{"compound": "ordered Si₀.₅Ge₀.₅", "space_group": "Pmma", "system": "pressure: 1 GPa", "method": "PBEsol on HSE06 bands with spin–orbit coupling", "remark": "doubtful", "electron mobility at 300 K (mean over directions) [cm²/(V s)]": 661.2, "hole mobility at 300 K (mean over directions) [cm²/(V s)]": 2621}
{"compound": "Ba₂CaAu", "space_group": "P4/mmm", "method": "r2SCAN meta-GGA", "phonon-limited resistivity at 300 K [μΩ cm]": 34.9}
{"compound": "luzonite (Cu₃AsS₄)", "system": "uniaxial strain ∥ [100]: +3%", "method": "BEEF-vdW", "density of states within about 0.2 eV of the Fermi level [states/eV per atom]": 0.121}
{"compound": "Mo₂WSe₆", "space_group": "Cm", "system": "pressure: 0.5 GPa", "method": "r2SCAN+D3(BJ)", "lowest optical phonon at the zone centre (negative if imaginary) [cm⁻¹]": 117.2}
{"compound": "Ca₂CuNiGe₂", "space_group": "P4̄m2", "method": "HSE06 hybrid DFT", "theoretical band gap [eV]": 0.00}
{"compound": "Sn₃Pb₃Si₂", "space_group": "P3m1", "system": "(0001) in-plane biaxial strain of +1%", "method": "DFT-LDA", "lowest optical phonon at the zone centre (negative if imaginary) [cm⁻¹]": 22.78}
{"compound": "Sr2ScO3H", "space_group": "I4mm", "method": "DFT-LDA", "remark": "doubtful", "electron effective mass [electron masses]": 0.68}
{"compound": "LiB", "space_group": "P6₃/mmc", "system": "keeping the IrB lattice", "method": "SOGGA", "density of states within about 0.2 eV of the Fermi level [states/eV per atom]": 0.418, "mean Fermi velocity [10⁵ m/s]": 5.715}
{"compound": "Ba₂AsI", "space_group": "R3m", "method": "MACE-MPA-0 (machine-learned potential)", "elastic constant C44 [GPa]": 10.64, "Poisson's ratio (Hill average)": 0.214, "longitudinal speed of sound in a polycrystal [km/s]": 2.691, "transverse speed of sound in a polycrystal [km/s]": 1.623, "elastic Debye temperature [K]": 152.8}
{"compound": "LiYAuAl", "space_group": "F4̄3m", "method": "DFT (PBEsol)", "lowest optical phonon at the zone centre (negative if imaginary) [cm⁻¹]": 142.4, "birefringence (extraordinary less ordinary index)": 0.000}
{"compound": "InGa5BAs7", "space_group": "R3m", "system": "+3% uniaxial strain along [0001], other dimensions held", "method": "r2SCAN meta-GGA", "lowest optical phonon at the zone centre (negative if imaginary) [cm⁻¹]": 34.68}
{"compound": "Sr₂Bi₂O₂S₃", "space_group": "C2/m", "method": "optB86b-vdW", "theoretical smallest direct gap [eV]": 1.567}
{"compound": "Mg₂Cu₃S₄Te", "space_group": "R3m", "system": "uniaxial strain ∥ [0001]: -1.5%", "method": "PBEsol+DMFT", "largest lasting moment of a d shell in the paramagnet [μB]": 0.039, "largest instantaneous moment of a d shell [μB]": 0.537, "mass enhancement of the quasiparticles": 1.029}
{"compound": "SrCaBr2", "space_group": "R-3m", "method": "HSE06 hybrid DFT", "remark": "without LO-TO splitting", "highest zone-center phonon [cm⁻¹]": 150}
{"compound": "Ca2Au2AsP", "space_group": "P3m1", "system": "+1.8% shear strain between [0001] and [11-20]", "method": "vdW-DF-cx", "energy relative to the unstrained cell [meV/atom]": 0.628, "shear stress [GPa]": 0.524}
{"compound": "ordered Sr₀.₅Ca₀.₅ScNO", "space_group": "Pm", "method": "rVV10", "remark": "doubtful", "hole mass (harmonic mean over directions) [m_e]": 1.479}
{"compound": "BeHg3S2Se2", "space_group": "Fmm2", "method": "HSE06 hybrid DFT", "remark": "without LO-TO splitting", "highest zone-center phonon [cm⁻¹]": 515}
{"compound": "L12 TiPt₃", "system": "uniaxial strain ∥ [111]: +2%", "method": "DFT (PBEsol)", "density of states within about 0.2 eV of the Fermi level [states/eV per atom]": 0.437, "mean Fermi velocity [10⁵ m/s]": 2.511, "energy relative to the unstrained cell [meV/atom]": 6.952, "uniaxial stress, positive in tension [GPa]": 7.393}
{"compound": "MgCdZn2Te4", "space_group": "R3m", "method": "r2SCAN+D3(BJ)", "electron effective mass [electron masses]": 0.13}
{"compound": "Ba₂GaSi₅In₂", "space_group": "Amm2", "method": "WC", "remark": "doubtful: it includes the strain energy of another functional's geometry", "energy of mixing from BaGa3In and BaSi3In in the I4mm structure [meV/atom]": 11.00}
{"compound": "ordered Mg₀.₂₅Zn₀.₇₅Se", "space_group": "Pm", "method": "MACE-MPA-0 (machine-learned potential)", "bulk modulus [GPa]": 53}
{"compound": "Ta₅V", "space_group": "P4/mmm", "method": "HISS", "remark": "without LO-TO splitting", "highest zone-center phonon [cm⁻¹]": 234}
{"compound": "TiBrCl₂", "space_group": "P1", "method": "BEEF-vdW", "density of states within about 0.4 eV of the Fermi level [states/eV per atom]": 0.682, "spin polarisation near the Fermi level [%]": 97.05, "largest spin moment on one atom [μB]": 0.887}
{"compound": "ordered Mg₀.₂₅Hg₀.₅Zn₀.₂₅Se", "space_group": "P4̄2m", "method": "DFT (PBEsol)", "remark": "doubtful: the gap is so narrow that the bands may be inverted", "electron effective mass [electron masses]": 0.03}
{"compound": "B₄PAs₂Sb", "space_group": "R3m", "system": "(112̄0) in-plane biaxial strain of -0.5%", "method": "r2SCAN meta-GGA", "lowest optical phonon at the zone centre (negative if imaginary) [cm⁻¹]": 94.45}
{"compound": "RhCuTe₄", "space_group": "P2/m", "method": "r2SCAN meta-GGA", "formation energy [eV per atom]": -0.26}
{"compound": "CdZn₅SSe₅", "space_group": "Cm", "method": "DFT-LDA", "electron effective mass [electron masses]": 0.09}
{"compound": "Sc₄Si₃", "space_group": "I4̄3d", "method": "r2SCAN meta-GGA", "volume [Å³ per atom]": 19.6}
{"compound": "gupeiite (Fe₃Si)", "system": "uniaxial strain ∥ [110]: -2.4%", "method": "r2SCAN meta-GGA", "density of states within about 0.2 eV of the Fermi level [states/eV per atom]": 0.713, "mean Fermi velocity [10⁵ m/s]": 4.017, "spin polarisation near the Fermi level [%]": -43.65, "largest spin moment on one atom [μB]": 2.662, "energy relative to the unstrained cell [meV/atom]": 0.848, "uniaxial stress, positive in tension [GPa]": -0.309, "measured": "unstrained Fe3Si (DO3 ordered, Fm-3m): ordered moment 1.35 μB (for Fe, polarized neutron diffraction)"}
{"compound": "ZrRh2Ni", "space_group": "P4/mmm", "method": "DFT (PBEsol)", "remark": "without LO-TO splitting", "highest zone-center phonon [cm⁻¹]": 233}
{"compound": "MgSc₂SeSTe₂", "space_group": "P1", "system": "keeping the MgIn₂SeSTe₂ lattice", "method": "DFT-LDA", "theoretical smallest direct gap [eV]": 1.584}
{"compound": "AgBrCl", "space_group": "P21/m", "method": "r2SCAN+D4", "density of states within about 0.2 eV of the Fermi level [states/eV per atom]": 0.726}